DFT results

With DFT-LDA, we obtain for MgZnTe2 (P3m1) a volume of 29.4 Å³/atom.
Calculations on SiGe (Pmma) (-1% biaxial strain in the (001) plane) with DFT (PBEsol) yield a volume of 21.0 Å³/atom.
Calculations on Cu4BrCl3 (P-43m) with DFT (PBEsol) yield a volume of 19.3 Å³/atom.
With DFT-LDA, we obtain for Ba2Si (Pnma) a volume of 34.8 Å³/atom.
Calculations on CaCd2P2 (P-3m1) with DFT (PBEsol) yield a volume of 21.7 Å³/atom. In experiments on it, the volume is 22.28 Å³/atom (diffraction).
With PET-OMAD-S (machine-learned potential), we obtain for BaGe (Cmcm) a volume of 31.9 Å³/atom. Measurements on it find a volume of 32.45 Å³/atom (diffraction).
Calculations on RhO2 (P4_2/mnm) with DFT-LDA yield a volume of 10.1 Å³/atom.
With DFT-LDA, we obtain for Mg8Si3Ge (Pm-3m) a volume of 20.6 Å³/atom.
Calculations on TiAl3-type TaGa3 with DFT (PBE) yield a volume of 16.2 Å³/atom. In experiments on TaGa3 (I4/mmm), the volume is 16.05 Å³/atom (diffraction).
With PET-MAD-S 1.6 (machine-learned potential), we obtain for B3N2As (I-4m2) (+1.6% biaxial strain in the (001) plane) a volume of 8.2 Å³/atom.
Calculations on TiHfCP (P3m1) with DFT (PBEsol) yield a volume of 13.6 Å³/atom.
With rSCAN, we obtain for NaInSe2 (R-3m) a volume of 24.0 Å³/atom. Measurements on it find a volume of 23.79 Å³/atom (diffraction).
Calculations on 2H-LiNbS2 (P63/mmc) (-1.5% uniaxial strain along [0001]) with DFT (PBEsol) yield a volume of 15.3 Å³/atom. Experiment gives unstrained LiNbS2 (P63/mmc) a volume of 15.49 Å³/atom (diffraction).
Calculations on Ta2TiCN2 (P-6m2) with r2SCAN meta-GGA yield a volume of 10.7 Å³/atom.
With PET-OMAD-S (machine-learned potential), we obtain for Rb4Br3Cl (Pm-3m) a volume of 38.9 Å³/atom.
With PET-OMAD-S (machine-learned potential), we obtain for Mo2Al3 (I4/mmm) a volume of 15.2 Å³/atom.
With r2SCAN+D3(BJ), we obtain for 2H-SnS2 (P-3m1) (+2% biaxial strain in the (0001) plane) a volume of 23.5 Å³/atom.
With DFT (PBEsol), we obtain for wurtzite AlN (P6_3mc) (-2.25% biaxial strain in the (0001) plane) a volume of 10.1 Å³/atom. Experimentally, unstrained AlN (P63mc) has a volume of 10.43 Å³/atom (diffraction).
With SCAN, we obtain for B2 CaCd a volume of 27.2 Å³/atom.
With DFT-LDA, we obtain for YNiSb (F-43m) (+3% uniaxial strain along [001]) a volume of 20.2 Å³/atom. In experiments on unstrained YNiSb (F-43m), the volume is 20.96 Å³/atom (diffraction).
With WC, we obtain for rocksalt SrSe (-1.5% biaxial strain in the (001) plane) a volume of 29.0 Å³/atom. As measured, unstrained SrSe (Fm-3m) has a volume of 30.23 Å³/atom (diffraction).
Calculations on CaPbF6 (Fm-3m) with DFT-LDA yield a volume of 19.1 Å³/atom.
With DFT (PBEsol), we obtain for ZnSiN2 (P3m1) (at 4.5 GPa) a volume of 10.2 Å³/atom.
Calculations on padmaite (PdBiSe) with AM05 yield a volume of 22.6 Å³/atom.